Q: What does optPBE-vdW give for the (101) surface of Ir5InAl4 [P4/mmm] (8.8 Å film)?
A: The density of states within about 0.2 eV of the Fermi level is 0.475 states/eV per atom.

Task: estimate the r²SCAN result for manganese incorporated on the tungsten sublattice (Mn_W) (14-fold site) in TaW7 [No. 200] (dopant: Mn, 7.14%).
Answer: density of states within about 0.4 eV of the Fermi level 0.507 states/eV per atom

Q: What does SevenNet-0 (machine-learned potential) give for trigonal rubidium hexafluorogermanate?
A: The volume is 17.0 Å³ per atom.
Experimentally, it has a volume of 15.61 Å³/atom (diffraction).

Task: estimate the HSE06 result for Ge6S3Se2Te [Cm].
Answer: theoretical widest gap near the Fermi level 0.581 eV and theoretical gap between filled and empty levels 0.581 eV

Q: What does PBEsol give for In5Sn6 [No. 12]?
A: The formation energy is 0.03 eV per atom.

Task: estimate the LDA result for a two-dimensional structure of WSnS4 [No. 8] (2-layer-thick film).
Answer: density of states within about 0.2 eV of the Fermi level 0.345 states/eV per atom

Task: estimate the HSE06 result for TaV3Co2 [No. 42].
Answer: volume 13.0 Å³ per atom

Task: estimate the HSE06 result for potassium incorporated on the strontium sublattice (K_Sr) in perovskite strontium hafnium sulfide (1 out of 8).
Answer: theoretical widest gap near the Fermi level 2.278 eV and theoretical gap between filled and empty levels 0.000 eV

Task: estimate the rMS-RPBEl result for Fe2P [Pnma].
Answer: net magnetic moment 0.48 μB per atom
Experiment gives Fe2P (hexagonal Fe2P type, P-62m) a saturation moment per atom of 0.9567 μB (magnetisation).

Q: What does MACE-MPA-0 (machine-learned potential) give for Pt5Ag3 [Cmmm]?
A: The shear modulus (Hill average) is 50.82 GPa, the Young's modulus (Hill average) is 137.8 GPa and the Poisson's ratio (Hill average) is 0.356.

Q: What does SCAN+rVV10 give for a neutral Cu-on-Al antisite (next to 6 Al, 3 Cu and 3 Ni) in NiCuAl3 [P3m1] (30-atom cell)?
A: The density of states within about 0.4 eV of the Fermi level is 0.213 states/eV per atom.

Task: estimate the rev-vdW-DF2 result for the (001) rock-salt argentous fluoride surface (4.9 Å thick film) (remark: doubtful: it includes the strain energy of another functional's geometry).
Answer: surface energy 0.37 J/m²

Task: estimate the PBEsol+DMFT result for MnGa4 [No. 229].
Answer: largest lasting moment of a d shell in the paramagnet 0.706 μB and largest instantaneous moment of a d shell 2.018 μB

Task: estimate the AM05 result for Ir substituting for Ru (14-fold site) in CaNb2Ru3 [P4/mmm] (1 in 12).
Answer: density of states within about 0.4 eV of the Fermi level 0.797 states/eV per atom

Task: estimate the HISS result for Ag substituting for Cd in CdInGaO4 [Cm] (1 in 4).
Answer: theoretical widest gap near the Fermi level 2.597 eV, theoretical gap between filled and empty levels 2.597 eV, net spin moment of the cell 1 μB and largest spin moment on one atom 0.586 μB

Q: What does PBEsol+SOC give for Cr substituting for Si in beta-Y2Si2O7 [C2/m] (25% Cr)?
A: The net spin moment of the cell is 2 μB, the largest spin moment on one atom is 1.732 μB and the largest orbital moment on one atom, in size is 0.047 μB.

Q: What does r²SCAN give for the (10-11) 9R copper surface (10.8 Å thick film)?
A: The theoretical band gap is 0.00 eV.
Experimentally, bulk Cu (phase not stated) has a band gap of 0 eV (a metal, no gap).

Task: estimate the r²SCAN result for lead incorporated on the aluminum sublattice (Pb_Al) in GaAlS2Se [No. 8] (1 out of 6).
Answer: lattice constant a 12.60 Å, lattice constant b 3.798 Å, lattice constant c 5.543 Å, mean distance from the doped site to its 4 nearest neighbours 2.707 Å and change in volume per atom 3.693 %

Task: estimate the AM05 result for the (10-11) surface of Cu3Al2 [R-3m] (4.7 Å film).
Answer: work function 4.09 eV

Task: estimate the HSE06 result for a two-dimensional structure of CoFCl [No. 11] (2-layer-thick film).
Answer: electron affinity 3.67 eV

Q: What does MS0 give for zinc incorporated on the nickel sublattice (Zn_Ni) (site 5 of 6) in Ni15Sn4Sb [No. 123] (dopant: Zn, 6.67%) (remark: doubtful: the average over energy may be far from the value at the Fermi level itself, and can even change the other way)?
A: The density of states within about 0.4 eV of the Fermi level is 0.679 states/eV per atom.

Q: What does PBEsol give for orthorhombic ruthenium diboride?
A: The formation energy is -0.32 eV per atom.

Task: estimate the PBEsol result for SnZrO3 [P4mm].
Answer: mean electron effective mass 0.33 electron masses

Q: What does r²SCAN give for ordered NbW0.5Mo0.5 [No. 123]?
A: The density of states within about 0.4 eV of the Fermi level is 0.655 states/eV per atom.

Q: What does r2SCAN+SOC give for a neutral barium vacancy (V_Ba) in BaZn3Ga [No. 107] (25 atoms/cell)?
A: The density of states within about 0.4 eV of the Fermi level is 0.490 states/eV per atom.

Q: What does PBEsol give for antimony incorporated on the tin sublattice (Sb_Sn) in CuSn2 [No. 225] (1 out of 16) (remark: doubtful)?
A: The substitution energy is 0.11 eV.

Task: estimate the optB88-vdW result for antimony incorporated on the bismuth sublattice (Sb_Bi) in Sc4BiAs2 [No. 11] (1 out of 4).
Answer: density of states within about 0.4 eV of the Fermi level 0.665 states/eV per atom

Task: estimate the PBEsol result for sulfur incorporated on the selenium sublattice (S_Se) in a sheet of Mg2SeI2 (1 out of 7).
Answer: substitution energy -0.24 eV

Q: What does vdW-DF-cx give for a neutral lanthanum vacancy (V_La) in LaZrTaN3 [No. 11] (24-site supercell, all Δμ = 0 relative to the elemental phases) (remark: doubtful: it includes the strain energy of another functional's geometry)?
A: The formation energy is 4.48 eV.

Q: What does r²SCAN give for the (110) Ba2CdAsBi surface [No. 36] (4.6 Å thick film)?
A: The electron affinity is 1.82 eV.

Task: estimate the PBEsol result for Rb2Co2NiS4 [No. 69] (remark: without LO-TO splitting).
Answer: highest zone-center phonon frequency 392 cm⁻¹

Q: What does r2SCAN+D3(BJ)-ATM give for a neutral yttrium vacancy (V_Y) in Y2TiPd9 [No. 123] (24-site supercell, all Δμ = 0 relative to the elemental phases)?
A: The formation energy is 5.48 eV.